Simulation summary

ordered Sc0.5Al0.5N (#156)
functional: GGA-PBE
remark: without LO-TO splitting
highest zone-center phonon frequency: 654 cm-1

aluminum phosphide Al2P3 (#12)
functional: GGA-PBE
formation energy: 0.0 eV/atom

BaLaGaO4 (I4mm), +1.5% uniaxial strain along [001]
functional: MACE-MPA-0+D3(BJ) (machine-learned potential)
volume: 14 Å³/atom
experimental value: unstrained BaLaGaO4 (P212121): volume 15.42 Å³/atom (diffraction)

MoSeTe, two-dimensional crystal
functional: PET-OMat-S (machine-learned potential)
formation energy: -0.5 eV/atom

Ti-Ta-W-Mo compound TiTaW2Mo4 (#123)
functional: PET-OMAD-S (machine-learned potential)
elastic constant C44: 66.85 GPa

V3P2Se3 (#189)
functional: DFT-LDA
remark: doubtful: it includes the strain energy of another functional's geometry
formation energy: -0.3 eV/atom

magnesium scandium gallium oxide MgScGaO4 (#160)
functional: GGA-PBE
volume: 12 Å³/atom

theta-aluminum(III) oxide (#12), shear strain of +2.25% between the [001] and [010] directions
functional: rigid-ion Morse (force field)
energy relative to the unstrained cell: 0.970 meV/atom
shear stress: 1.551 GPa

rutile vanadium(IV) oxide, +1% [100] uniaxial strain
functional: GGA-PBEsol
net magnetic moment: 0.3 μB/atom

perovskite rubidium trifluoromanganate (#221), (001)-plane biaxial strain: -4.5%
functional: mBJ
net magnetic moment: 0.0 μB/atom

Nb-V-Sn compound Nb3V3Sn2 (#155)
functional: MACE-MPA-0 (machine-learned potential)
formation energy: -0.1 eV/atom

ordered W0.5Mo0.5 (#65), shear strain of +3% between the [100] and [001] directions
functional: GGA-PBEsol
density of states within about 0.2 eV of the Fermi level: 0.542 states/eV per atom
energy relative to the unstrained cell: 5.684 meV/atom
shear stress: 3.916 GPa

Ag-Au-Pb compound AgAuPb4 (#97)
functional: GGA-PBE
volume: 27 Å³/atom

CsZn2Al2 (I4/mmm)
functional: DFT-LDA
remark: doubtful
lattice constant c: 10.92 Å

zinc telluride (ZnTe)
functional: SevenNet-l3i5 (machine-learned potential)
volume: 30 Å³/atom
experimental value: volume 28.22 Å³/atom (diffraction)

AuIn2Sn2 (Aea2), +1.5% biaxial strain in the (001) plane
functional: GGA-PBEsol
remark: doubtful
longest distance from In to its first shell of neighbours: 3.481 Å